1. SrB2PtO6 (space group R-3), at 4 GPa: r²SCAN (remark: without LO-TO splitting) top zone-centre optical mode 1299 cm^-1
2. cesium sodium zinc phosphide (CsNaZn2P2) (space group P4mm): GGA-PBEsol (remark: without LO-TO splitting) top zone-centre optical mode 298 cm^-1
3. strontium iridium arsenide (SrIrAs) (space group P63/mmc): DFT-LDA (remark: without LO-TO splitting) top zone-centre optical mode 253 cm^-1
4. TiO2-II (space group Pbcn), -1% biaxial strain in the (001) plane: r²SCAN (remark: without LO-TO splitting) top zone-centre optical mode 835 cm^-1; vs observed: unstrained TiO2 (rutile, P42/mnm): highest zone-centre phonon = 24.78 THz (B2g mode, Raman scattering)
5. Ir-Cu compound IrCu8 (space group I4/mmm), +1.5% uniaxial strain along [110], other dimensions held: PET-MAD-S 1.6 (machine-learned potential) (remark: without LO-TO splitting) top zone-centre optical mode 223 cm^-1
6. SrPdSb (space group P-6m2), +1% uniaxial strain along [1-100]: HSE (remark: without LO-TO splitting) top zone-centre optical mode 196 cm^-1
7. InTaO4 (space group I41/a): GGA-PBEsol (remark: without LO-TO splitting) top zone-centre optical mode 774 cm^-1; vs observed: InTaO4 (P2/c): highest zone-centre phonon = 829 cm⁻¹ (powder, Raman scattering)
8. PdAgZnIn (space group F-43m): PET-OMAD-S (machine-learned potential) (remark: without LO-TO splitting) top zone-centre optical mode 161 cm^-1
9. tungsten aluminum carbide (W2AlC) (space group P63/mmc): PET-MAD-S 1.6 (machine-learned potential) (remark: without LO-TO splitting) top zone-centre optical mode 606 cm^-1
10. RbCsZn2P2 (space group P-3m1): HSE (remark: without LO-TO splitting) top zone-centre optical mode 309 cm^-1
11. SnSiO4 (space group Cmmm), at 5 GPa: r²SCAN (remark: without LO-TO splitting) top zone-centre optical mode 884 cm^-1
12. Ta-W compound TaW5 (space group Cmmm), at 3 GPa: r²SCAN (remark: without LO-TO splitting) top zone-centre optical mode 225 cm^-1
13. MnAl (manganese aluminum) (space group Pm-3m): HISS (remark: without LO-TO splitting) top zone-centre optical mode 286 cm^-1
14. Sb2S2Se (space group R-3m), at 3 GPa: rev-vdW-DF2 (remark: without LO-TO splitting) top zone-centre optical mode 283 cm^-1
15. CaPbF6 (calcium hexafluoroplumbate) (space group R-3): PET-MAD-S 1.6 (machine-learned potential) (remark: without LO-TO splitting) top zone-centre optical mode 553 cm^-1
16. strontium platinum silicide (SrPtSi3) (space group I4mm): r²SCAN (remark: without LO-TO splitting) top zone-centre optical mode 365 cm^-1